| Crystal | Symmetry | System | Method | Remark | Result | measured |
|---|---|---|---|---|---|---|
| Y3AgAl3Ge2 | P-62m | - | PBEsol | - | V/N 20 Å^3/atom | - |
| Ga₂AlPSb₂ | P3m1, no. 156 | - | r2SCAN | without LO-TO splitting | top zone-centre optical mode 352 1/cm | - |
| niobium phosphide NbP₂ | P6/mmm, no. 191 | - | LDA | - | average DOS within approximately ±0.2 eV of the Fermi level 0.645 states/eV per atom; ⟨vF⟩ 6.609 10⁵ m/s | - |
| LaPtSi3 | I4mm | on the lattice of LaPtGe3 | HSE06 | - | lowest zone-center optical phonon frequency (negative if imaginary) 79.31 1/cm | - |
| AuGeP | R3m, no. 160 | - | RPA@r2SCAN | - | enthalpy of formation -0.1 eV atom⁻¹ | - |
| Ca2MgNBi | P4/mmm | - | r2SCAN | - | Debye temperature from elastic constants 384.1 K | - |
| Sb₂O₃ | P31c, no. 159 | - | PBEsol | without LO-TO splitting | top zone-centre optical mode 587 1/cm | Sb2O3 (Pccn): highest zone-centre phonon = 683 cm⁻¹ (by Raman scattering) |
| Mn-Rh-Al compound MnRh₂Al₃ | P4/mmm, no. 123 | (110) biaxial strain, ε∥ = +3%, ε⊥ = 0 | PBEsol | without LO-TO splitting | top zone-centre optical mode 377 1/cm | - |
| Mg3Cd | Fm-3m | on the lattice of Mg3Nd | SOGGA | - | average DOS within approximately ±0.2 eV of the Fermi level 0.426 states/eV per atom; ⟨vF⟩ 12.43 10⁵ m/s | - |
| Sn2O3 | R-3 | - | LDA | - | V/N 16 Å^3/atom | - |
| lanthanum lutetium oxide La₃LuO₆ | P3m1, no. 156 | +2.4% axial strain in the [0001] direction | r2SCAN | - | lowest zone-center optical phonon frequency (negative if imaginary) 53.68 1/cm; average high-frequency dielectric constant 4.386; orientationally averaged refractive index in the long-wavelength limit 2.094; signed birefringence (nε − nω) -0.045 | - |
| potassium indium chloride KInCl₃ | R3, no. 146 | (0001) biaxial strain, ε = -1% | PET-OMAD-S (machine-learned potential) | - | V/N 31 Å^3/atom | - |